1. Pd2Ga (space group Pnma): SCAN formation energy -0.64 eV/atom [measured: formation enthalpy = -193.2 kJ/mol (powder, direct synthesis calorimetry)]
2. Ba$_{3}$Bi$_{2}$TeO$_{9}$ (space group P-3c1): BLYP volume 17.7 Å³/atom [measured: volume = 16.41 Å³/atom (diffraction)]
3. Ba(IO$_{3}$)$_{2}$·H$_{2}$O (space group C2/c): optB86b-vdW formation energy -1.16 eV/atom [measured: formation enthalpy = -1337 kJ/mol for Ba(IO3)2(H2O) (monoclinic, 298 K)]
4. cubic BaF2 (space group Fm-3m): r2SCAN+D3 bulk modulus 63 GPa [measured: bulk modulus = 56.82 GPa (298 K, isothermal)]
5. NaCl-type samarium monotelluride, 4f electrons in the valence: hybrid DFT (HSE06) isotropic shear modulus 22.9 GPa, isotropic Young's modulus 56.0 GPa, isotropic Poisson's ratio 0.222, elastic constant C11 84.7 GPa, elastic constant C12 8.0 GPa, elastic constant C13 8.0 GPa
6. Ni$_{2}$NbSn (space group Fm-3m): rVV10 formation energy -0.16 eV/atom
7. LuCd$_{4}$O(BO$_{3}$)$_{3}$ (space group Cm): B3LYP volume 12.2 Å³/atom [measured: volume = 11.77 Å³/atom (293 K, diffraction)]
8. manganese(II) bromide (space group P-3m1): optB86b-vdW spin moment of Mn 4.37 μB [measured: ordered moment = 5 μB (CdI2 type, for Mn)]